DFT results

When monoclinic SnMoS4 (P2/m) is calculated with LDA, the compression modulus is 55 GPa.

We ran PET-OMat-S+D3(BJ) (machine-learned potential) on Cd2ZnSeTe2 (P3m1) and found that its compression modulus is 45 GPa.

When LiMg7 (P-6m2) is calculated with PET-OMat-S (machine-learned potential), the compression modulus is 31 GPa.

When cubic ordered In0.75Ga0.25As (P-43m) is calculated with PET-OMAD-S (machine-learned potential), the compression modulus is 56 GPa.

When trigonal Ga3BP3Sb (P3m1) is calculated with PET-OMat-S (machine-learned potential), the compression modulus is 74 GPa.

When body-centered cubic molybdenum is calculated with r2SCAN, the compression modulus is 273 GPa. In the lab, it shows a bulk modulus of 272 GPa (body-centred cubic, XRD in diamond-anvil cell).

We ran LDA on PbSnBr4 (R-3m) and found that its compression modulus is 21 GPa.

We ran PBEsol on trigonal ordered InAs0.5Sb0.5 (P3m1) and found that its compression modulus is 48 GPa.

When sphalerite-type cadmium(II) telluride is calculated with PBEsol, the compression modulus is 42 GPa. Experimentally, it has a bulk modulus of 42.4 GPa (cubic, 298 K).

When body-centered cubic niobium metal is calculated with LDA, the compression modulus is 196 GPa. As measured, it has a bulk modulus of 169 GPa (bcc).

When hexagonal Ni4CuAl5 (P-6m2) is calculated with MACE-MPA-0 (machine-learned potential), the compression modulus is 130 GPa.

We ran PBE on cubic lanthanum hexaboride (Pm-3m) and found that its compression modulus is 175 GPa. In experiments on LaB6 (Pm-3m), the bulk modulus is 163.2 GPa (single crystal, 300 K, derived from measured elastic constants, sound velocity).

When cubic Na3SI (Pm-3m) is calculated with PBE, the compression modulus is 19 GPa.

When WCoCuAl (Pmm2) is calculated with EAM (force field) (remark: doubtful: it relaxed to a cell whose proportions differ from the given one's by over 8%), the compression modulus is 157 GPa.

When rhombohedral NiAuZn2Ge2 (R3m) is calculated with PET-OMat-S (machine-learned potential), the compression modulus is 92 GPa.

We ran MACE-MPA-0 (machine-learned potential) on orthorhombic aluminium niobate (Cmmm) and found that its compression modulus is 198 GPa.

We ran SevenNet-l3i5 (machine-learned potential) on MgSnZn2O4 (C2/m) and found that its compression modulus is 94 GPa.

When cubic ScSi3 (Pm-3m) is calculated with LDA, the compression modulus is 104 GPa.

We ran PBEsol on cubic Be2HfCo (Fm-3m) and found that its compression modulus is 163 GPa.

We ran r2SCAN on MgAg2In (Fm-3m) (on the lattice of MgAg2Cd) and found that its compression modulus is 90 GPa.

We ran SevenNet-l3i5 (machine-learned potential) on rhombohedral scandium orthoaluminate (R32) and found that its compression modulus is 196 GPa. In experiments on ScAlO3 (orthorhombic perovskite, Pnma), the bulk modulus is 218 GPa (298 K).

We ran PBEsol on InGaSb2 (P3m1) and found that its compression modulus is 46 GPa.

We ran MACE-MPA-0 (machine-learned potential) on zinc-blende gallium(III) nitride (F-43m) and found that its compression modulus is 153 GPa. Experiment gives GaN (hexagonal, P63mc) a bulk modulus of 193 GPa (Voigt average of measured single-crystal stiffnesses).

When trigonal VMo2CrN4 (P-3m1) is calculated with MACE-MPA-0 (machine-learned potential), the compression modulus is 395 GPa.

When Fe2Co3Ni3 (Fmmm) is calculated with EAM (force field), the compression modulus is 161 GPa.

We ran PBE on face-centered cubic platinum and found that its compression modulus is 256 GPa. Experiment gives it a bulk modulus of 278.3 GPa (fcc).

When CdCo4O5 (Cm) is calculated with PET-OMat-S (machine-learned potential), the compression modulus is 117 GPa.

We ran r2SCAN on hexagonal gallium(III) arsenide (P6_3/mmc) and found that its compression modulus is 79 GPa. Measurements on GaAs (F-43m) find a bulk modulus of 75.5 GPa (300 K, adiabatic).

We ran r2SCAN+rVV10 on arsenolamprite (arsenic) (remark: doubtful: it relaxed to a cell whose proportions differ from the given one's by over 8%) and found that its compression modulus is 32 GPa. As measured, As (R-3m) has a bulk modulus of 59 GPa.

When monoclinic TaCu (C2/m) is calculated with ADP (force field) (remark: doubtful: it relaxed to a cell whose proportions differ from the given one's by over 8%), the compression modulus is 209 GPa.

When Hg5S4Se (R3m) is calculated with Stillinger-Weber (force field), the compression modulus is 65 GPa.

When 2H-niobium disulphide is calculated with r2SCAN+D3(BJ), the compression modulus is 54 GPa. Measurements on NbS2 (phase not stated) find a bulk modulus of 57 GPa.